First-principles data

tetragonal Fe$_{5}$Ga$_{2}$Si (space group I4/mmm, no. 139) was studied in DFT (PBEsol), where its cell length a equals 3.935 Å, its lattice constant c equals 11.29 Å, its ρ equals 8.485 g/cm³ and its nearest-neighbor distance averaged over all atoms equals 2.394 Å.
monoclinic HfNi$_{3}$Si$_{4}$ (space group Pm, no. 6) (-4.5% biaxial strain in the (010) plane) was studied in DFT (r2SCAN), where its cell length a equals 4.739 Å, its b-axis length equals 3.673 Å, its lattice constant c equals 6.200 Å, its ρ equals 7.430 g/cm³, its nearest-neighbor distance averaged over all atoms equals 2.299 Å and its shortest Ni–X distance (X in the first shell) equals 2.228 Å.
tetragonal LaPd$_{2}$SbAs (space group P4/nmm, no. 129) was studied in DFT (r2SCAN), where its cell length a equals 4.601 Å, its lattice constant c equals 10.09 Å, its ρ equals 8.531 g/cm³ and its nearest-neighbor distance averaged over all atoms equals 2.735 Å.
monoclinic ordered Zn$_{0.2}$Cd$_{0.2}$Hg$_{0.6}$S$_{0.4}$Te$_{0.6}$ (space group Pm, no. 6) was studied in DFT (r2SCAN), where its cell length a equals 7.626 Å, its b-axis length equals 4.384 Å, its lattice constant c equals 18.15 Å, its ρ equals 6.785 g/cm³, its nearest-neighbor distance averaged over all atoms equals 2.615 Å and its cell angle beta (conventional cell) equals 98.32 °.
C22H12N2O2S (space group P-1) (at 1.5 GPa) was studied in rVV10, where its cell length a equals 6.824 Å, its b-axis length equals 10.29 Å, its lattice constant c equals 10.43 Å, its ρ equals 1.714 g/cm³, its nearest-neighbor distance averaged over all atoms equals 1.206 Å and its shortest H–X distance (X in the first shell) equals 1.081 Å. In the lab, C22H12N2O2S (P-1) shows a = 7.175, b = 10.612, c = 10.682 Å (173.1 K, X-ray diffraction, on the paper's own axes).
orthorhombic Au$_{6}$GaBi (space group Pmm2, no. 25) was studied in DFT (PBEsol), where its cell length a equals 4.240 Å, its b-axis length equals 6.531 Å, its lattice constant c equals 5.447 Å, its ρ equals 16.08 g/cm³ and its nearest-neighbor distance averaged over all atoms equals 2.770 Å.
orthorhombic ordered Sn$_{0.5}$Ge$_{0.5}$Se (space group Pmn2$_{1}$, no. 31) (-0.5% uniaxial strain along [100]) was studied in r²SCAN+rVV10, where its cell length a equals 3.944 Å, its b-axis length equals 11.23 Å, its lattice constant c equals 4.595 Å, its ρ equals 5.702 g/cm³, its nearest-neighbor distance averaged over all atoms equals 2.651 Å and its shortest Sn–X distance (X in the first shell) equals 2.745 Å.
tetragonal La$_{4}$Cu$_{4}$O$_{4}$SSe$_{3}$ (space group P4mm, no. 99) (+0.8% uniaxial strain along [110]) was studied in DFT (r2SCAN), where its cell length a equals 5.734 Å, its lattice constant c equals 8.698 Å, its ρ equals 6.635 g/cm³, its nearest-neighbor distance averaged over all atoms equals 2.395 Å, its shortest La–X distance (X in the first shell) equals 2.365 Å and its longest center-to-vertex distance in the La coordination polyhedron equals 2.384 Å.
Within DFT (r2SCAN), hexagonal ZrTe (space group P$\bar{6}$m2, no. 187) is found to have a cell length a of 3.808 Å, a lattice constant c of 3.867 Å, a ρ of 7.484 g/cm³, a nearest-neighbor distance averaged over all atoms of 2.928 Å, a shortest Zr–X distance (X in the first shell) of 2.928 Å and a longest center-to-vertex distance in the Zr coordination polyhedron of 2.928 Å. In experiments on it, a = 3.763, c = 3.862 Å (diffraction).
Within DFT (PBEsol), orthorhombic Hf$_{4}$Ru$_{3}$Co (space group Pmmm, no. 47) (-1% biaxial strain in the (001) plane) is found to have a cell length a of 3.155 Å, a b-axis length of 4.456 Å, a lattice constant c of 9.070 Å, a ρ of 14.01 g/cm³, a nearest-neighbor distance averaged over all atoms of 2.730 Å and a shortest Co–X distance (X in the first shell) of 2.729 Å.
Within DFT (r2SCAN), HfAu5Zn4 (space group P4/mmm) (-2% biaxial strain in the (001) plane) is found to have a cell length a of 3.081 Å, a lattice constant c of 17.04 Å, a ρ of 14.62 g/cm³, a nearest-neighbor distance averaged over all atoms of 2.749 Å, a shortest Zn–X distance (X in the first shell) of 2.730 Å and a longest center-to-vertex distance in the Zn coordination polyhedron of 2.738 Å.
Within DFT (r2SCAN), tetragonal Cs$_{2}$FeBrF$_{6}$ (space group I4/mmm, no. 139) (+1.2% uniaxial strain along [110]) is found to have a cell length a of 7.065 Å, a lattice constant c of 8.055 Å, a ρ of 4.259 g/cm³, a nearest-neighbor distance averaged over all atoms of 2.192 Å, a shortest Cs–X distance (X in the first shell) of 3.254 Å and a longest center-to-vertex distance in the Cs coordination polyhedron of 3.533 Å.
Within DFT (PBEsol), orthorhombic RhAuCu$_{4}$ (space group Pmmm, no. 47) is found to have a cell length a of 2.710 Å, a lattice constant c of 8.172 Å, a ρ of 12.04 g/cm³ and a nearest-neighbor distance averaged over all atoms of 2.554 Å.
cubic MgCo$_{6}$GaC$_{2}$ (space group Fm$\bar{3}$m, no. 225) (no spin) was studied in DFT (PBEsol), where its cell length a equals 7.409 Å, its ρ equals 7.703 g/cm³ and its nearest-neighbor distance averaged over all atoms equals 2.006 Å.
monoclinic ordered Hg$_{0.6}$Zn$_{0.4}$Se (space group Cm, no. 8) (+2% uniaxial strain along [100]) was studied in DFT (r2SCAN), where its cell length a equals 14.30 Å, its b-axis length equals 4.192 Å, its lattice constant c equals 10.36 Å, its ρ equals 6.978 g/cm³, its nearest-neighbor distance averaged over all atoms equals 2.529 Å and its shortest Hg–X distance (X in the first shell) equals 2.671 Å.
TiPd2 (space group I4/mmm) (at 15 GPa) was studied in DFT (r2SCAN), where its cell length a equals 3.173 Å, its lattice constant c equals 8.485 Å, its ρ equals 10.14 g/cm³, its nearest-neighbor distance averaged over all atoms equals 2.615 Å, its shortest Ti–X distance (X in the first shell) equals 2.615 Å and its longest center-to-vertex distance in the Ti coordination polyhedron equals 3.173 Å. In experiments on TiPd2 (MoSi2 type, I4/mmm) at ambient pressure, a = 3.24, c = 8.48 Å.
orthorhombic TaW$_{3}$Mo$_{4}$Ru$_{4}$Pt$_{4}$ (space group Immm, no. 71) (-4.5% biaxial strain in the (001) plane) was studied in DFT (r2SCAN), where its cell length a equals 7.472 Å, its b-axis length equals 7.477 Å, its lattice constant c equals 8.168 Å, its ρ equals 16.75 g/cm³, its nearest-neighbor distance averaged over all atoms equals 2.630 Å and its shortest W–X distance (X in the first shell) equals 2.612 Å.
Within DFT (r2SCAN), Hf6PtSn (space group P-3) is found to have a cell length a of 7.718 Å, a lattice constant c of 9.499 Å, a ρ of 14.08 g/cm³, a nearest-neighbor distance averaged over all atoms of 2.792 Å, a shortest Hf–X distance (X in the first shell) of 2.711 Å and a longest center-to-vertex distance in the Hf coordination polyhedron of 3.539 Å.
Within DFT (r2SCAN), Ca7In3O2 (space group Cmmm) (at 1.5 GPa) is found to have a cell length a of 4.773 Å, a b-axis length of 23.68 Å, a lattice constant c of 4.893 Å, a ρ of 3.945 g/cm³, a nearest-neighbor distance averaged over all atoms of 2.590 Å and a shortest O–X distance (X in the first shell) of 2.325 Å.
MnP-type MoAs was studied in DFT (r2SCAN), where its cell length a equals 6.042 Å, its b-axis length equals 3.383 Å, its lattice constant c equals 6.375 Å, its ρ equals 8.709 g/cm³ and its nearest-neighbor distance averaged over all atoms equals 2.540 Å.
Within DFT (r2SCAN), rhombohedral Lu$_{2}$NO (space group R$\bar{3}$m, no. 166) is found to have a cell length a of 3.326 Å, a lattice constant c of 16.35 Å, a ρ of 12.08 g/cm³ and a nearest-neighbor distance averaged over all atoms of 2.338 Å.
trigonal ordered Cd$_{0.125}$Mg$_{0.875}$S$_{0.75}$Se$_{0.25}$ (space group P3m1, no. 156) was studied in hybrid DFT (HSE06), where its cell length a equals 4.072 Å, its lattice constant c equals 26.59 Å, its ρ equals 2.752 g/cm³, its nearest-neighbor distance averaged over all atoms equals 2.469 Å, its shortest Cd–X distance (X in the first shell) equals 2.527 Å and its longest center-to-vertex distance in the Cd coordination polyhedron equals 2.551 Å.
rhombohedral Na$_{2}$ZrSeO$_{6}$ (space group R$\bar{3}$, no. 148) was studied in hybrid DFT (HSE06), where its cell length a equals 5.372 Å, its lattice constant c equals 13.18 Å, its ρ equals 4.723 g/cm³, its nearest-neighbor distance averaged over all atoms equals 1.933 Å, its shortest Zr–X distance (X in the first shell) equals 2.064 Å and its longest center-to-vertex distance in the Zr coordination polyhedron equals 2.064 Å.
Within r²SCAN+rVV10, trigonal Mo$_{4}$SnS$_{6}$Se$_{4}$ (space group P3m1, no. 156) (at 0.5 GPa) is found to have a cell length a of 3.383 Å, a lattice constant c of 29.81 Å, a ρ of 5.680 g/cm³, a nearest-neighbor distance averaged over all atoms of 2.479 Å and an average Mo-site bond length (6 nearest neighbors) of 2.483 Å.
Within DFT (PBEsol), tetragonal manganese hydride MnH₂ (space group I4/mmm, no. 139) (under 10 GPa) (remark: not the ground state) is found to have a cell length a of 2.771 Å, a lattice constant c of 3.922 Å, a ρ of 6.281 g/cm³, a nearest-neighbor distance averaged over all atoms of 1.697 Å, a shortest H–X distance (X in the first shell) of 1.697 Å and a longest center-to-vertex distance in the H coordination polyhedron of 1.697 Å.
Within DFT (r2SCAN), orthorhombic Ta$_{3}$W$_{2}$Mo (space group Cmmm, no. 65) (-0.5% biaxial strain in the (100) plane) is found to have a cell length a of 4.603 Å, a b-axis length of 13.60 Å, a lattice constant c of 6.413 Å, a ρ of 16.65 g/cm³, a nearest-neighbor distance averaged over all atoms of 2.773 Å and a shortest W–X distance (X in the first shell) of 2.775 Å.
CrIr2 (space group C2/m) was studied in DFT (r2SCAN), where its cell length a equals 9.698 Å, its b-axis length equals 2.686 Å, its lattice constant c equals 6.302 Å, its ρ equals 18.20 g/cm³, its nearest-neighbor distance averaged over all atoms equals 2.577 Å and its cell angle beta (conventional cell) equals 103.9 °.
trigonal ordered Cd$_{0.75}$Zn$_{0.25}$S$_{0.25}$Se$_{0.75}$ (space group P3m1, no. 156) was studied in DFT (PBEsol), where its cell length a equals 4.162 Å, its lattice constant c equals 13.80 Å, its ρ equals 5.384 g/cm³ and its nearest-neighbor distance averaged over all atoms equals 2.537 Å.
Within HSE06+D3, rhombohedral ordered Zr$_{0.5}$Ti$_{0.5}$SeHBr (space group R3m, no. 160) (-2.25% biaxial strain in the (0001) plane) is found to have a cell length a of 3.399 Å, a lattice constant c of 41.50 Å, a ρ of 5.504 g/cm³, a nearest-neighbor distance averaged over all atoms of 2.304 Å, a shortest Se–X distance (X in the first shell) of 2.562 Å and a longest center-to-vertex distance in the Se coordination polyhedron of 2.695 Å.
Within r²SCAN+D3(BJ), triclinic Hf$_{2}$ZrSnS$_{8}$ (space group P$\bar{1}$, no. 2) (C2/m order) is found to have a cell length a of 3.640 Å, a b-axis length of 6.956 Å, a lattice constant c of 11.28 Å, a ρ of 5.032 g/cm³ and a nearest-neighbor distance averaged over all atoms of 2.536 Å.
Within DFT (r2SCAN), orthorhombic BaSr$_{2}$Hg$_{4}$ (space group Immm, no. 71) (-3% biaxial strain in the (001) plane) is found to have a cell length a of 4.183 Å, a b-axis length of 4.880 Å, a lattice constant c of 21.99 Å, a ρ of 8.250 g/cm³, a nearest-neighbor distance averaged over all atoms of 3.177 Å and a shortest Ba–X distance (X in the first shell) of 3.547 Å.
Within DFT (r2SCAN), HfTi2Zn3 (space group P4/mmm) is found to have a cell length a of 3.177 Å, a lattice constant c of 9.519 Å, a ρ of 8.129 g/cm³ and a nearest-neighbor distance averaged over all atoms of 2.726 Å.